DFT results

crystal	space group	system	method	remark	result	observed
LuHg	Pm-3m	on the lattice of LiHg	r2SCAN meta-GGA	-	density of states within about 0.2 eV of the Fermi level 0.725 states/eV per atom; mean Fermi velocity 5.078 10⁵ m/s	-
ordered CdSnAsP$_{0.5}$Sb$_{0.5}$	C2, #5	-	HSE06 hybrid DFT	-	mean electron effective mass 0.03 electron masses	-
V6B3C	Amm2	-	MACE-MPA-0 (machine-learned potential)	-	volume 9.7 Å³ per atom	-
BeZnSeTe	P3m1	at 1.5 GPa	DFT (PBEsol)	doubtful: the differences between the cells may be largely numerical noise or rounding	lowest optical phonon at the zone centre (negative if imaginary) 56.25 cm⁻¹	-
B1 BaTe	-	-	DFT (PBEsol)	-	volume 41.8 Å³ per atom	volume = 42.62 Å³/atom (diffraction)
La$_2$Ru$_4$Sn$_3$Zn	P$\bar{4}$m2, #115	-	WC	-	calculated band gap 0.00 eV	-
CoIr$_2$Ni	I$\bar{4}$m2, #119	-	HSE06 hybrid DFT	doubtful: a missing or small moment may come from starting with too little spin, or none	formation energy 0.28 eV per atom	-
CHfSiTi	Pmn2$_1$, #31	-	optB88-vdW	-	density of states within about 0.2 eV of the Fermi level 0.358 states/eV per atom	-
AgAlSiSe4	I-4	-	r2SCAN meta-GGA	-	static dielectric constant 8.5	-
CrHfPt$_4$	Pmmm, #47	-	r2SCAN meta-GGA	not the ground state; doubtful; without LO-TO splitting	highest zone-center phonon frequency 203 cm⁻¹	-
Ca$_2$O$_4$Sn	Pbam, #55	+1.5% biaxial strain in the (001) plane	HSE06 hybrid DFT	-	volume 13.3 Å³ per atom	unstrained Ca2O4Sn (Pbam): volume = 13.02 Å³/atom (diffraction)
Na2AuCuTe2	P-6m2	-	r2SCAN meta-GGA	-	calculated band gap 0.00 eV	-
Cu4BP	P4/mmm	-	DFT (PBEsol)	-	formation energy 0.12 eV per atom	-
PbSnTe$_3$Zn	Imm2, #44	on the lattice of PbCdSnTe3	DFT (PBEsol)	-	mean distance to the nearest neighbour 2.990 Å; mean distance from the Zn site to its 6 nearest neighbours 2.997 Å	-
HfIr2B2	I4/mmm	on the lattice of HfCo2B2	HSE06 hybrid DFT	-	calculated band gap 0.00 eV	-
bct Si	I4/mmm	at 2 GPa	DFT (PBEsol)	without LO-TO splitting	highest zone-center phonon frequency 548 cm⁻¹	Si (Fd-3m) at ambient pressure: highest zone-centre phonon = 520 cm⁻¹ (Raman scattering)